DFT-r2SCAN gives SrPbCu2As2 in P-3m1 an atomic volume of 21.9 A^3/atom.

PET-OMAD-S (machine-learned potential) gives CsNaS in P-6m2 an atomic volume of 31.2 A^3/atom. In experiments on CsNaS (P4/nmm), the volume is 30.43 Å³/atom (diffraction).

PET-MAD-S 1.6 (machine-learned potential) predicts that B3N2P in I-4m2 (+1.5% isotropic strain within the (110) plane) has an atomic volume of 7.8 A^3/atom.

PET-OMat-S (machine-learned potential) predicts that Ca2HfS4 in I4/mmm has an atomic volume of 24.6 A^3/atom.

DFT-HSE06 gives Ba2SeTe in R-3m an atomic volume of 39.9 A^3/atom.

Hartree-Fock predicts that In2Ga2PAs3 in R3m (+3% isotropic strain within the (10-10) plane) has an atomic volume of 27.1 A^3/atom.

DFT (LDA) predicts that TlGeP in P3m1 has an atomic volume of 24.9 A^3/atom.

SCAN0 predicts that MgHfN2 in R-3m (at 7.5 GPa) has an atomic volume of 10.6 A^3/atom.